| Compound | Space group | experimental value | Functional | Cell volume per atom [Å3/atom] |
|---|---|---|---|---|
| MgBaF4 | Cmc21 | volume 14.53 Å³/atom (250 K, diffraction) | PBE0 | 14.8 |